HSE06@PBE run on PbO (lead(II) oxide) (Pmn2_1, no. 31), nanosheet, 2L finished: theoretical E_g (direct) = 2.939 eV; vs experimental value: bulk PbO (P4/nmm): smallest direct gap 2.84 eV (300 K, optical absorption)
PW91 run on CdZnSe2 (P3m1) finished: theoretical E_g (direct) = 0.751 eV; vs experimental value: CdZnSe2 (alloy, F-43m): band gap 2.1 eV (experimental value quoted from Adachi's 2009 compilation)
optB88-vdW run on Ga4AlP2As3 (11-20) surface (R3m, no. 160), 3.9 Å thick film finished: theoretical E_g (direct) = 1.928 eV
HSE06@PBE run on MgZnO2 (Pmc21), (010) surface, 11.2 Å film finished: theoretical E_g (direct) = 3.512 eV; vs experimental value: MgZnO2 (alloy, P63mc): band gap 4.5 eV (film)